Relaxed structures from a DFT study of Mn on Y's site in Y2O3 (Ia-3)

They can include metastable forms and reference structures, such as a clean host or a free molecule. Learned potentials proposed many of the starting structures, and made any amorphous part.

A periodic cell (MnO96Y63, charge -2, atomic moments summing to 4 μB), relaxed in r2SCAN:
160
Lattice="-10.6087 -10.6087 0 -10.6087 0 -10.6087 0 -10.6087 -10.6087" pbc="T T T"
Mn -20.776 -20.772 -20.776
O -12.256 -12.099 -20.014
O -14.883 -14.435 -19.835
O -17.292 -16.954 -19.699
Y -13.599 -15.909 -18.566
Y -12.903 -10.617 -18.585
Y -10.528 -8.019 -18.266
Y -15.891 -13.253 -18.215
O -17.276 -14.856 -17.394
O -14.53 -11.644 -17.385
O -16.953 -19.699 -17.292
O -14.855 -17.395 -17.276
O -9.202 -9.594 -17.292
O -11.623 -12.101 -17.243
O -19.698 -17.293 -16.953
O -14.404 -14.528 -16.948
O -12.067 -9.227 -16.945
Y -13.252 -18.216 -15.891
Y -15.903 -15.904 -15.903
Y -10.605 -15.901 -15.911
Y -18.566 -13.6 -15.909
Y -13.247 -12.903 -15.907
Y -15.91 -10.605 -15.9
Y -10.605 -10.602 -15.89
Y -7.95 -8.299 -15.894
O -14.434 -19.836 -14.883
O -17.393 -17.277 -14.856
O -12.095 -14.525 -14.862
O -14.411 -9.229 -14.871
O -9.104 -11.988 -14.84
O -11.643 -17.386 -14.531
O -16.947 -14.406 -14.527
O -14.862 -12.097 -14.524
O -9.554 -9.108 -14.494
O -11.646 -6.806 -14.535
O -14.527 -16.949 -14.405
O -19.835 -14.884 -14.434
O -9.228 -14.872 -14.411
O -11.982 -11.652 -14.389
O -6.68 -9.564 -14.412
Y -15.908 -18.567 -13.599
Y -10.6 -13.257 -13.597
Y -18.215 -15.892 -13.252
Y -13.597 -10.601 -13.256
Y -2.986 -10.6 -13.256
Y -12.921 -5.306 -13.265
Y -12.902 -15.908 -13.247
Y -8.293 -10.604 -13.248
Y -10.616 -18.586 -12.904
Y -5.305 -13.266 -12.921
Y -15.907 -13.248 -12.902
Y -10.6 -7.948 -12.906
O -12.097 -20.016 -12.253
O -9.226 -16.947 -12.067
O -14.524 -14.863 -12.096
O -20.014 -12.256 -12.099
O -6.683 -11.655 -12.097
O -17.243 -11.624 -12.1
O -11.973 -9.562 -12.094
O -9.218 -6.345 -12.101
O -11.651 -14.39 -11.982
O -9.561 -12.095 -11.973
O -14.84 -9.105 -11.987
O -4.313 -9.129 -11.982
O -6.344 -6.789 -11.984
O -11.665 -3.824 -11.999
O -14.389 -11.983 -11.651
O -3.823 -11.999 -11.666
O -12.096 -6.684 -11.655
O -12.1 -17.244 -11.624
O -17.385 -14.531 -11.643
O -6.805 -14.535 -11.646
O -9.106 -9.225 -11.633
Y -15.9 -15.911 -10.605
Y -10.601 -15.891 -10.605
Y -13.256 -13.598 -10.6
Y -18.586 -12.904 -10.616
Y -7.947 -12.907 -10.6
Y -15.89 -10.606 -10.601
Y -10.6 -10.601 -10.6
Y -5.288 -10.615 -10.605
Y -13.247 -8.294 -10.603
Y -2.614 -8.334 -10.641
Y -7.946 -7.604 -10.601
Y -10.605 -5.289 -10.614
Y -13.256 -2.987 -10.599
Y -8.019 -18.267 -10.528
O -9.107 -14.494 -9.554
O -12.094 -11.974 -9.561
O -17.292 -9.203 -9.593
O -6.797 -9.229 -9.561
O -14.412 -6.681 -9.564
O -3.806 -6.685 -9.572
O -9.116 -3.934 -9.568
O -9.593 -17.293 -9.203
O -14.871 -14.412 -9.228
O -16.945 -12.068 -9.226
O -6.344 -12.102 -9.219
O -11.632 -9.107 -9.224
O -1.073 -9.109 -9.233
O -9.561 -6.798 -9.229
O -11.987 -14.84 -9.104
O -9.224 -11.634 -9.106
O -14.493 -9.555 -9.107
O -3.933 -9.569 -9.115
O -6.679 -6.341 -9.111
O -11.982 -4.315 -9.129
O -9.233 -1.073 -9.108
Y -10.603 -13.248 -8.294
Y -15.894 -7.951 -8.299
Y -5.289 -7.957 -8.31
Y -10.641 -2.615 -8.334
Y -8.298 -15.895 -7.951
Y -18.266 -10.529 -8.019
Y -8.31 -5.29 -7.956
Y -2.984 -5.313 -7.961
Y -12.906 -10.601 -7.947
Y -7.603 -10.602 -7.946
Y -10.601 -7.947 -7.603
Y -5.323 -2.632 -7.619
O -14.534 -11.647 -6.805
O -9.228 -9.562 -6.797
O -1.364 -6.355 -6.814
O -11.983 -6.345 -6.788
O -6.687 -4.256 -6.799
O -9.563 -14.413 -6.68
O -11.654 -12.097 -6.683
O -6.34 -9.111 -6.679
O -4.255 -6.8 -6.687
O -9.572 -3.806 -6.684
O -3.82 -3.928 -6.355
O -6.813 -1.365 -6.355
O -6.788 -11.985 -6.345
O -12.101 -9.219 -6.345
O -9.111 -6.68 -6.341
Y -13.265 -12.922 -5.305
Y -10.614 -10.606 -5.289
Y -7.956 -8.311 -5.289
Y -2.631 -7.619 -5.323
Y -5.307 -5.308 -5.307
Y -0.001 -5.318 -5.319
Y -7.961 -2.985 -5.313
Y -5.319 -0.001 -5.318
O -9.128 -11.983 -4.314
O -6.799 -6.688 -4.255
O -1.508 -3.949 -4.282
O -9.568 -9.116 -3.933
O -6.354 -3.821 -3.928
O -4.281 -1.509 -3.948
O -11.998 -11.666 -3.823
O -6.684 -9.573 -3.806
O -3.927 -6.356 -3.82
Y -10.599 -13.257 -2.987
Y -5.312 -7.962 -2.985
Y -8.333 -10.642 -2.615
Y -7.618 -5.324 -2.631
O -3.948 -4.283 -1.508
O -6.355 -6.814 -1.364
O -9.107 -9.234 -1.073
Y -5.317 -5.32 -0.001

A periodic cell (MnO96Y63, charge -1, atomic moments summing to 4.8 μB), relaxed in r2SCAN:
160
Lattice="-10.6087 -10.6087 0 -10.6087 0 -10.6087 0 -10.6087 -10.6087" pbc="T T T"
O -12.103 -11.992 -20.181
O -14.868 -14.416 -19.842
O -17.287 -16.953 -19.718
Y -13.602 -15.905 -18.567
Y -12.879 -10.615 -18.606
Y -15.904 -13.254 -18.222
Y -10.609 -7.974 -18.24
O -17.288 -14.862 -17.403
O -14.527 -11.647 -17.409
O -9.225 -9.56 -17.393
O -16.953 -19.718 -17.286
O -14.863 -17.403 -17.288
O -11.639 -12.101 -17.291
O -19.719 -17.286 -16.953
O -14.418 -14.532 -16.953
O -12.094 -9.232 -16.951
Y -13.255 -18.221 -15.903
Y -15.914 -15.913 -15.914
Y -18.568 -13.601 -15.905
Y -13.255 -12.908 -15.923
Y -10.608 -10.607 -15.917
Y -7.954 -8.296 -15.913
O -14.417 -19.842 -14.868
O -17.404 -17.287 -14.863
O -12.103 -14.534 -14.868
O -9.114 -11.987 -14.867
O -14.422 -9.23 -14.869
O -11.648 -17.408 -14.527
O -16.954 -14.417 -14.532
O -14.869 -12.103 -14.534
O -9.564 -9.115 -14.53
O -11.653 -6.802 -14.537
O -14.532 -16.953 -14.417
O -19.843 -14.867 -14.416
O -9.231 -14.869 -14.421
O -11.987 -11.65 -14.417
O -6.681 -9.564 -14.416
Y -15.905 -18.567 -13.602
Y -10.61 -13.262 -13.609
Y -18.222 -15.903 -13.255
Y -12.909 -15.922 -13.255
Y -13.609 -10.609 -13.262
Y -8.301 -10.608 -13.261
Y -12.921 -5.305 -13.264
Y -2.978 -10.609 -13.244
Y -10.616 -18.605 -12.879
Y -15.923 -13.254 -12.908
Y -5.305 -13.263 -12.921
Y -10.61 -7.956 -12.917
O -11.994 -20.179 -12.105
O -9.232 -16.951 -12.094
O -14.535 -14.868 -12.103
O -6.688 -11.654 -12.103
O -17.291 -11.638 -12.101
O -11.987 -9.568 -12.101
O -9.231 -6.351 -12.104
O -11.65 -14.417 -11.987
O -20.181 -12.103 -11.992
O -9.569 -12.101 -11.987
O -14.867 -9.113 -11.987
O -4.268 -9.124 -11.986
O -6.349 -6.796 -11.987
O -11.658 -3.824 -11.993
O -6.802 -14.537 -11.653
O -3.825 -11.993 -11.657
O -12.103 -6.688 -11.655
O -12.101 -17.29 -11.639
O -17.409 -14.526 -11.647
O -14.417 -11.986 -11.65
O -9.116 -9.23 -11.649
Y -7.975 -18.24 -10.608
Y -10.607 -15.916 -10.608
Y -13.262 -13.608 -10.609
Y -18.606 -12.878 -10.614
Y -7.957 -12.917 -10.61
Y -15.917 -10.607 -10.607
Y -10.609 -10.609 -10.609
Y -5.301 -10.61 -10.61
Y -13.261 -8.301 -10.608
Y -2.613 -8.339 -10.603
Y -7.956 -7.609 -10.608
Y -10.611 -5.301 -10.61
Y -5.305 -5.304 -10.609
Y -13.244 -2.977 -10.609
O -9.116 -14.529 -9.563
O -12.102 -11.987 -9.569
O -17.393 -9.224 -9.561
O -6.801 -9.231 -9.568
O -14.416 -6.681 -9.565
O -3.809 -6.691 -9.57
O -9.117 -3.927 -9.579
O -9.561 -17.393 -9.224
O -14.87 -14.421 -9.23
O -16.951 -12.094 -9.232
O -6.352 -12.104 -9.23
O -11.649 -9.116 -9.23
O -1.039 -9.113 -9.225
O -9.568 -6.801 -9.231
O -11.988 -14.866 -9.114
O -9.231 -11.649 -9.116
O -14.53 -9.563 -9.115
O -3.927 -9.578 -9.117
O -6.684 -6.349 -9.114
O -11.986 -4.266 -9.124
O -9.224 -1.039 -9.112
Y -10.608 -13.261 -8.301
Y -15.913 -7.954 -8.297
Y -5.296 -7.963 -8.31
Y -10.603 -2.612 -8.339
Y -8.297 -15.913 -7.954
Y -18.24 -10.608 -7.974
Y -12.917 -10.609 -7.956
Y -7.61 -10.608 -7.956
Y -8.31 -5.295 -7.963
Y -2.996 -5.314 -7.963
Y -10.608 -7.956 -7.609
Y -5.313 -2.65 -7.616
O -14.537 -11.653 -6.802
O -9.232 -9.568 -6.8
O -1.376 -6.35 -6.802
O -11.988 -6.348 -6.797
O -6.686 -4.264 -6.801
O -9.565 -14.415 -6.681
O -11.655 -12.102 -6.688
O -6.349 -9.114 -6.683
O -4.265 -6.801 -6.686
O -9.57 -3.809 -6.691
O -12.105 -9.23 -6.351
O -3.815 -3.93 -6.354
O -6.802 -1.375 -6.35
O -6.797 -11.987 -6.348
O -9.115 -6.683 -6.349
Y -13.264 -12.921 -5.305
Y -10.611 -10.61 -5.3
Y -5.305 -10.609 -5.304
Y -7.963 -8.309 -5.295
Y -2.651 -7.616 -5.312
Y -10.609 -5.304 -5.305
Y -5.305 -5.304 -5.304
Y -0.001 -5.304 -5.305
Y -7.963 -2.996 -5.314
Y -5.305 0 -5.304
O -9.124 -11.986 -4.267
O -6.801 -6.686 -4.264
O -1.5 -3.931 -4.264
O -9.579 -9.116 -3.926
O -6.355 -3.814 -3.93
O -4.265 -1.499 -3.931
O -11.994 -11.657 -3.824
O -6.692 -9.57 -3.808
O -3.93 -6.355 -3.815
Y -10.609 -13.243 -2.977
Y -5.314 -7.963 -2.996
Y -7.616 -5.312 -2.65
Y -8.34 -10.603 -2.612
O -3.932 -4.264 -1.5
O -6.351 -6.802 -1.375
O -9.115 -9.225 -1.037
Y -5.305 -5.304 0
Mn -0.002 0 -0.001

A periodic cell (MnO96Y63, charge +1, atomic moments summing to 3 μB), relaxed in r2SCAN:
160
Lattice="-10.6087 -10.6087 0 -10.6087 0 -10.6087 0 -10.6087 -10.6087" pbc="T T T"
O -11.92 -11.872 -20.397
O -14.854 -14.398 -19.852
O -17.303 -16.963 -19.724
Y -13.593 -15.895 -18.572
Y -12.854 -10.637 -18.615
Y -15.912 -13.257 -18.224
Y -10.57 -7.976 -18.242
O -17.294 -14.864 -17.399
O -14.513 -11.646 -17.434
O -9.226 -9.572 -17.39
O -16.963 -19.724 -17.304
O -14.864 -17.397 -17.297
O -11.647 -12.103 -17.348
O -19.725 -17.303 -16.963
O -14.422 -14.533 -16.965
O -12.104 -9.238 -17.039
Y -13.258 -18.223 -15.913
Y -15.909 -15.91 -15.91
Y -18.571 -13.594 -15.898
Y -13.262 -12.918 -15.93
Y -10.611 -10.609 -15.916
Y -7.951 -8.303 -15.901
O -14.399 -19.851 -14.854
O -17.398 -17.295 -14.864
O -12.109 -14.543 -14.873
O -9.128 -11.987 -14.875
O -14.414 -9.236 -14.873
O -11.647 -17.434 -14.514
O -16.964 -14.422 -14.534
O -14.873 -12.109 -14.544
O -9.574 -9.12 -14.537
O -11.651 -6.803 -14.543
O -14.533 -16.965 -14.423
O -19.851 -14.853 -14.399
O -9.236 -14.873 -14.415
O -11.993 -11.653 -14.444
O -6.674 -9.566 -14.415
Y -15.895 -18.571 -13.593
Y -10.617 -13.262 -13.608
Y -18.222 -15.911 -13.257
Y -12.918 -15.929 -13.263
Y -13.607 -10.617 -13.262
Y -8.305 -10.609 -13.261
Y -12.915 -5.316 -13.266
Y -2.975 -10.647 -13.241
Y -10.637 -18.614 -12.854
Y -15.928 -13.262 -12.919
Y -5.316 -13.266 -12.915
Y -10.607 -7.955 -12.912
O -9.238 -17.038 -12.104
O -14.543 -14.873 -12.109
O -17.347 -11.647 -12.104
O -6.681 -11.643 -12.098
O -11.989 -9.567 -12.105
O -9.23 -6.342 -12.089
O -11.652 -14.443 -11.993
O -9.568 -12.105 -11.989
O -14.874 -9.128 -11.987
O -4.18 -9.112 -11.979
O -6.344 -6.802 -11.98
O -11.646 -3.828 -11.992
O -11.872 -20.396 -11.919
O -20.393 -11.921 -11.874
O -6.803 -14.542 -11.651
O -14.443 -11.992 -11.653
O -12.103 -17.347 -11.647
O -17.432 -14.513 -11.645
O -3.828 -11.991 -11.646
O -9.112 -9.228 -11.649
O -12.097 -6.681 -11.644
Mn -10.607 -21.214 -10.606
Y -7.976 -18.241 -10.57
Y -10.61 -15.916 -10.611
Y -13.262 -13.607 -10.618
Y -18.614 -12.854 -10.638
Y -7.956 -12.912 -10.607
Y -15.915 -10.611 -10.61
Y -10.609 -10.608 -10.609
Y -5.301 -10.606 -10.609
Y -2.603 -8.363 -10.582
Y -13.261 -8.305 -10.61
Y -7.955 -7.61 -10.601
Y -10.609 -5.302 -10.606
Y -5.303 -5.304 -10.608
Y -13.241 -2.975 -10.647
O -9.12 -14.536 -9.574
O -12.105 -11.989 -9.568
O -17.389 -9.226 -9.573
O -6.773 -9.225 -9.564
O -14.414 -6.674 -9.567
O -3.783 -6.703 -9.571
O -9.115 -3.869 -9.57
O -0.816 -9.3 -9.347
O -9.347 -0.816 -9.3
O -9.572 -17.389 -9.226
O -14.872 -14.414 -9.237
O -17.037 -12.104 -9.238
O -6.342 -12.089 -9.23
O -11.649 -9.112 -9.229
O -9.564 -6.773 -9.225
O -11.987 -14.874 -9.129
O -9.228 -11.649 -9.113
O -14.536 -9.573 -9.12
O -3.869 -9.57 -9.115
O -6.674 -6.344 -9.109
O -11.979 -4.179 -9.113
Y -10.581 -2.602 -8.364
Y -10.61 -13.261 -8.306
Y -15.901 -7.951 -8.304
Y -5.288 -7.954 -8.3
Y -8.302 -15.9 -7.952
Y -18.242 -10.57 -7.977
Y -12.912 -10.607 -7.957
Y -7.611 -10.6 -7.955
Y -8.299 -5.288 -7.955
Y -2.994 -5.304 -7.96
Y -10.6 -7.954 -7.611
Y -5.323 -2.646 -7.625
O -14.543 -11.651 -6.804
O -9.225 -9.564 -6.774
O -1.365 -6.363 -6.819
O -11.981 -6.344 -6.803
O -6.684 -4.252 -6.795
O -9.567 -14.414 -6.675
O -11.644 -12.097 -6.682
O -6.344 -9.108 -6.675
O -4.253 -6.794 -6.685
O -9.571 -3.783 -6.704
O -3.819 -3.921 -6.354
O -6.819 -1.365 -6.364
O -6.802 -11.981 -6.345
O -12.091 -9.229 -6.344
O -9.108 -6.674 -6.344
Y -13.266 -12.915 -5.317
Y -10.607 -10.607 -5.303
Y -5.304 -10.608 -5.305
Y -7.955 -8.299 -5.288
Y -2.646 -7.624 -5.323
Y -10.609 -5.304 -5.305
Y -5.307 -5.307 -5.308
Y 0 -5.303 -5.305
Y -7.96 -2.994 -5.305
Y -5.304 0.001 -5.305
O -6.795 -6.684 -4.253
O -1.493 -3.914 -4.255
O -9.113 -11.979 -4.186
O -9.571 -9.114 -3.869
O -6.354 -3.819 -3.922
O -4.254 -1.493 -3.915
O -11.991 -11.644 -3.828
O -6.703 -9.571 -3.784
O -3.921 -6.354 -3.82
Y -10.648 -13.24 -2.975
Y -5.304 -7.96 -2.994
Y -8.364 -10.581 -2.603
Y -7.624 -5.322 -2.646
O -3.915 -4.254 -1.494
O -6.363 -6.819 -1.365
O -9.3 -9.347 -0.816
Y -5.304 -5.304 0

A periodic cell (MnO48Y31, charge +4), relaxed in HSE06 with forces of up to 0.12 eV/Å left:
80
Lattice="0 0 -10.6087 0 10.6087 0 10.6087 0 0" pbc="T T T"
Mn 0.007 0.015 -10.599
Y 7.932 2.287 -10.593
Y 2.682 3.024 -10.528
O 9.384 9.438 -9.941
O 3.849 1.388 -9.583
O 6.831 3.902 -9.579
O 1.481 6.769 -9.57
O 9.939 1.225 -9.439
O 1.17 9.944 -9.389
O 6.353 6.817 -9.257
O 1.027 3.849 -9.223
O 4.137 9.126 -9.235
O 6.77 1.04 -9.129
O 3.916 4.259 -9.118
O 9.232 6.461 -9.131
Y 5.334 2.675 -8.293
Y 0.016 7.935 -8.326
Y 3.023 0.083 -7.93
Y 2.317 5.335 -7.935
Y 7.616 5.338 -7.95
Y 8.316 10.579 -7.94
Y 0.082 2.683 -7.585
Y 5.275 7.947 -7.623
O 1.387 1.028 -6.762
O 9.25 4.256 -6.817
O 3.905 6.366 -6.783
O 9.57 9.126 -6.774
O 6.702 9.578 -6.832
O 4.257 1.493 -6.693
O 6.365 3.828 -6.705
O 1.03 6.832 -6.708
O 9.125 1.376 -6.472
O 1.492 3.918 -6.352
O 6.776 6.7 -6.365
O 3.792 9.252 -6.358
Y 10.604 0 -5.306
Y 2.673 2.318 -5.274
Y 7.947 2.987 -5.335
Y 5.3 5.302 -5.311
Y 10.605 5.309 -5.305
Y 2.661 7.619 -5.274
Y 7.934 8.29 -5.34
Y 5.303 10.604 -5.302
O 6.813 1.355 -4.257
O 9.11 6.693 -4.255
O 3.829 3.906 -4.246
O 1.478 9.232 -4.152
O 9.576 3.779 -3.908
O 4.245 6.775 -3.911
O 6.354 9.111 -3.919
O 9.219 9.575 -3.854
O 3.902 1.032 -3.779
O 1.039 1.48 -3.84
O 6.699 4.246 -3.836
O 1.353 6.356 -3.795
Y 5.335 2.662 -2.991
Y 10.53 7.933 -3.015
Y 2.283 0.014 -2.675
Y 2.985 5.275 -2.665
Y 8.289 5.27 -2.675
Y 7.591 10.528 -2.683
Y 10.581 2.672 -2.296
Y 5.269 7.936 -2.322
O 1.375 4.139 -1.483
O 6.691 6.356 -1.5
O 3.838 9.572 -1.484
O 6.462 1.478 -1.379
O 4.254 3.795 -1.358
O 9.573 6.756 -1.391
O 9.442 0.666 -1.23
O 0.68 9.379 -1.176
O 9.127 3.834 -1.04
O 3.777 6.702 -1.034
O 6.758 9.22 -1.036
O 1.222 1.171 -0.664
Y 7.93 7.591 -0.081
Y 5.309 5.306 -0.005
Y 10.607 5.306 -0.006
Y 2.665 8.318 -0.034
Y 5.304 10.604 -0.002

A periodic cell (MnO48Y31, charge +4, net moment 6 μB), relaxed in HSE06:
80
Lattice="0 0 -10.6087 0 10.6087 0 10.6087 0 0" pbc="T T T"
Mn 0.018 0.019 -10.592
Y 5.286 5.318 -10.598
Y 5.287 10.599 -10.597
Y 2.708 3.004 -10.538
O 9.447 9.375 -9.785
O 9.772 1.339 -9.559
O 3.836 1.378 -9.552
O 6.789 3.94 -9.559
O 1.48 6.739 -9.554
O 1.052 9.774 -9.271
O 1.058 3.837 -9.233
O 6.351 6.827 -9.249
O 4.11 9.127 -9.224
O 6.738 1.057 -9.13
O 3.916 4.243 -9.122
O 9.222 6.405 -9.134
Y 5.323 2.67 -8.272
Y 10.605 7.838 -8.243
Y 3.003 0.073 -7.903
Y 2.338 5.324 -7.941
Y 7.601 5.329 -7.939
Y 8.302 10.598 -7.943
Y 0.072 2.708 -7.607
Y 5.276 7.955 -7.619
O 1.377 1.059 -6.774
O 9.252 4.265 -6.814
O 3.925 6.364 -6.784
O 6.696 9.582 -6.833
O 4.242 1.49 -6.693
O 6.363 3.827 -6.685
O 1.051 6.789 -6.67
O 9.542 9.115 -6.739
O 9.126 1.386 -6.5
O 1.489 3.917 -6.368
O 6.779 6.708 -6.359
O 3.796 9.253 -6.347
Y 5.317 0.012 -5.325
Y 10.598 0.014 -5.323
Y 2.669 2.34 -5.287
Y 7.955 2.991 -5.334
Y 0.012 5.286 -5.293
Y 5.309 5.31 -5.302
Y 2.672 7.603 -5.281
Y 7.924 8.299 -5.328
O 6.825 1.362 -4.259
O 9.127 6.705 -4.268
O 3.827 3.926 -4.247
O 1.476 9.223 -4.205
O 1.056 1.481 -3.872
O 9.581 3.778 -3.914
O 4.25 6.779 -3.903
O 6.342 9.128 -3.905
O 3.94 1.052 -3.822
O 6.707 4.251 -3.832
O 1.361 6.353 -3.784
O 9.213 9.618 -3.821
Y 10.535 7.938 -3.061
Y 5.329 2.673 -3.008
Y 2.368 10.608 -2.773
Y 2.99 5.277 -2.656
Y 8.298 5.282 -2.686
Y 7.548 10.536 -2.673
Y 10.598 2.669 -2.309
Y 5.281 7.925 -2.312
O 1.385 4.112 -1.484
O 6.704 6.343 -1.483
O 3.871 9.543 -1.496
O 6.404 1.477 -1.388
O 4.264 3.798 -1.358
O 9.616 6.79 -1.397
O 9.375 0.824 -1.166
O 0.827 9.448 -1.235
O 9.114 3.871 -1.068
O 3.777 6.696 -1.029
O 6.788 9.213 -0.993
O 1.339 1.054 -0.837
Y 7.937 7.549 -0.075
Y 7.837 2.368 -0.004
Y 0.013 5.288 -0.012
Y 2.667 8.302 -0.013

A periodic cell (MnO48Y31, charge +1, net moment 3 μB), relaxed in HSE06:
80
Lattice="0 0 -10.6087 0 10.6087 0 10.6087 0 0" pbc="T T T"
Y 7.997 2.239 -10.589
Y 2.637 2.986 -10.559
O 9.3 9.344 -9.787
O 3.852 1.391 -9.573
O 6.826 3.912 -9.569
O 1.486 6.743 -9.579
O 9.79 1.304 -9.349
O 1.26 9.791 -9.306
O 1.037 3.853 -9.22
O 6.357 6.821 -9.25
O 4.182 9.13 -9.237
O 6.742 1.032 -9.123
O 3.918 4.257 -9.116
O 9.233 6.423 -9.133
Y 0.022 7.999 -8.372
Y 5.331 2.662 -8.307
Y 2.985 0.051 -7.974
Y 7.618 5.325 -7.965
Y 8.368 10.581 -8.002
Y 2.303 5.332 -7.949
Y 0.051 2.638 -7.624
Y 5.283 7.963 -7.622
O 1.39 1.038 -6.758
O 9.245 4.248 -6.825
O 3.916 6.361 -6.787
O 6.696 9.567 -6.829
O 4.256 1.495 -6.692
O 6.36 3.824 -6.694
O 1.041 6.827 -6.699
O 9.577 9.121 -6.743
O 9.128 1.375 -6.429
O 1.495 3.92 -6.354
O 6.782 6.691 -6.363
O 3.785 9.246 -6.363
Y 10.606 0.001 -5.306
Y 2.662 2.304 -5.28
Y 7.962 2.989 -5.326
Y 5.303 5.303 -5.307
Y 10.607 5.305 -5.308
Y 2.646 7.619 -5.286
Y 7.945 8.303 -5.335
Y 5.302 10.607 -5.306
O 6.82 1.361 -4.253
O 9.111 6.688 -4.259
O 3.823 3.917 -4.25
O 1.478 9.235 -4.188
O 1.031 1.487 -3.868
O 9.566 3.782 -3.914
O 4.247 6.783 -3.92
O 6.351 9.112 -3.923
O 9.217 9.568 -3.854
O 3.91 1.042 -3.784
O 6.69 4.248 -3.828
O 1.361 6.358 -3.79
Y 5.324 2.646 -2.992
Y 10.559 7.97 -2.988
Y 8.303 5.276 -2.665
Y 2.238 0.022 -2.612
Y 2.989 5.285 -2.648
Y 7.622 10.559 -2.64
Y 5.275 7.946 -2.307
Y 10.581 2.609 -2.242
O 1.374 4.182 -1.482
O 6.687 6.352 -1.499
O 3.867 9.579 -1.49
O 6.423 1.479 -1.377
O 4.248 3.786 -1.365
O 9.567 6.757 -1.393
O 9.343 0.823 -1.31
O 0.826 9.297 -1.27
O 9.12 3.868 -1.033
O 3.781 6.697 -1.044
O 6.756 9.218 -1.042
O 1.301 1.261 -0.818
Y 7.969 7.624 -0.052
Mn 0 0.003 0
Y 5.304 -0.001 -0.002
Y 0 5.305 -0.004
Y 5.303 5.303 -0.004
Y 2.607 8.369 -0.03

A periodic cell (MnO48Y31, net moment 4 μB), relaxed in HSE06:
80
Lattice="0 0 -10.6087 0 10.6087 0 10.6087 0 0" pbc="T T T"
Y 7.981 2.275 -10.556
Y 2.627 2.971 -10.575
O 9.261 9.362 -9.738
O 3.828 1.389 -9.569
O 6.797 3.93 -9.558
O 1.487 6.725 -9.577
O 1.284 9.752 -9.31
O 9.532 1.558 -9.167
O 1.044 3.846 -9.219
O 6.362 6.824 -9.249
O 4.208 9.133 -9.233
O 6.675 1.033 -9.109
O 3.911 4.255 -9.123
O 9.235 6.419 -9.128
Y 0.02 8.025 -8.38
Y 5.308 2.66 -8.299
Y 2.97 0.035 -7.986
Y 8.351 0.035 -7.99
Y 2.299 5.327 -7.955
Y 7.615 5.323 -7.961
Y 0 2.657 -7.608
Y 5.293 7.974 -7.626
O 1.379 1.047 -6.775
O 9.228 4.272 -6.796
O 3.925 6.357 -6.801
O 6.69 9.572 -6.814
O 4.244 1.492 -6.691
O 6.353 3.822 -6.687
O 1.036 6.828 -6.709
O 9.569 9.132 -6.742
O 6.785 6.693 -6.363
O 3.796 9.242 -6.369
O 9.12 1.379 -6.335
O 1.506 3.939 -6.339
Y -0.001 -0.001 -5.307
Y 5.303 0 -5.307
Y 2.65 2.299 -5.281
Y 7.959 2.994 -5.303
Y -0.001 5.304 -5.307
Y 5.303 5.304 -5.307
Y 2.647 7.614 -5.312
Y 7.957 8.309 -5.332
O 3.822 3.915 -4.251
O 9.1 6.669 -4.276
O 1.486 9.229 -4.278
O 6.811 1.366 -4.244
O 1.036 1.475 -3.872
O 9.57 3.779 -3.905
O 4.253 6.786 -3.927
O 6.362 9.116 -3.923
O 3.916 1.036 -3.801
O 6.681 4.251 -3.812
O 1.378 6.336 -3.818
O 9.227 9.562 -3.839
Y 5.313 2.634 -2.988
Y 10.606 7.951 -3.006
Y 2.99 5.284 -2.653
Y 8.307 5.281 -2.659
Y 2.255 10.573 -2.623
Y 7.636 10.574 -2.628
Y 5.299 7.948 -2.315
Y 10.586 2.583 -2.233
O 1.372 4.19 -1.485
O 6.696 6.352 -1.491
O 3.932 9.575 -1.505
O 6.399 1.475 -1.38
O 4.245 3.785 -1.365
O 9.562 6.762 -1.395
O 1.077 9.047 -1.449
O 9.322 0.857 -1.304
O 3.809 6.678 -1.056
O 9.119 3.883 -1.037
O 6.778 9.219 -1.045
O 1.345 1.246 -0.875
Y 2.626 8.332 -0.058
Y 5.303 0 -0.002
Mn 10.607 0.002 0
Y 5.303 5.304 -0.002
Y 10.607 5.304 -0.002
Y 7.98 7.637 -0.039

A periodic cell (MnO48Y31, charge -1, net moment 5 μB), relaxed in HSE06:
80
Lattice="0 0 -10.6087 0 10.6087 0 10.6087 0 0" pbc="T T T"
O 3.825 1.385 -9.564
O 6.8 3.919 -9.569
O 1.488 6.686 -9.574
O 9.111 9.221 -9.571
O 9.563 1.5 -9.222
O 1.046 3.826 -9.226
O 6.348 6.796 -9.234
O 4.265 9.124 -9.231
O 6.686 1.037 -9.121
O 3.927 4.264 -9.115
O 9.227 6.342 -9.129
O 1.391 9.562 -9.108
Y 5.309 2.65 -8.313
Y 0.002 7.997 -8.344
Y 2.982 0 -7.978
Y 2.297 5.31 -7.961
Y 7.612 5.305 -7.969
Y 8.341 10.602 -8.001
Y 0 2.633 -7.629
Y 5.306 7.967 -7.616
O 1.385 1.047 -6.785
O 9.229 4.257 -6.801
O 3.924 6.353 -6.797
O 6.688 9.568 -6.802
O 4.264 1.496 -6.683
O 6.352 3.813 -6.686
O 1.041 6.801 -6.692
O 9.573 9.12 -6.689
O 6.792 6.683 -6.354
O 3.809 9.229 -6.353
O 9.123 1.381 -6.347
O 1.495 3.928 -6.346
Y 10.606 0.001 -5.306
Y 2.649 2.298 -5.3
Y 7.966 2.995 -5.303
Y 5.302 5.303 -5.308
Y 10.606 5.306 -5.308
Y 2.642 7.613 -5.307
Y 7.958 8.31 -5.316
Y 5.302 10.607 -5.306
O 6.795 1.377 -4.262
O 3.813 3.925 -4.258
O 9.11 6.681 -4.265
O 1.481 9.228 -4.269
O 1.036 1.49 -3.924
O 9.568 3.809 -3.923
O 4.256 6.793 -3.928
O 6.345 9.11 -3.93
O 3.917 1.042 -3.81
O 6.682 4.257 -3.818
O 1.377 6.349 -3.814
O 9.221 9.559 -3.828
Y 5.303 2.643 -2.998
Y 0 7.974 -2.985
Y 8.309 5.295 -2.652
Y 2.265 0.002 -2.614
Y 7.625 0.002 -2.637
Y 2.995 5.307 -2.644
Y 10.601 2.61 -2.27
Y 5.294 7.959 -2.3
O 9.217 1.043 -1.503
O 1.379 4.263 -1.488
O 6.68 6.346 -1.5
O 3.921 9.573 -1.491
O 6.34 1.483 -1.383
O 4.256 3.81 -1.381
O 9.558 6.783 -1.388
O 1.041 9.109 -1.391
O 6.782 9.223 -1.051
O 1.498 1.389 -1.046
O 9.119 3.922 -1.038
O 3.808 6.689 -1.043
Mn 10.608 0.001 -0.002
Y 7.995 2.267 -0.001
Y 2.632 2.983 -0.002
Y 0 5.305 -0.004
Y 5.304 5.303 -0.004
Y 7.973 7.626 -0.001
Y 2.609 8.341 -0.007
Y 5.304 10.607 -0.001
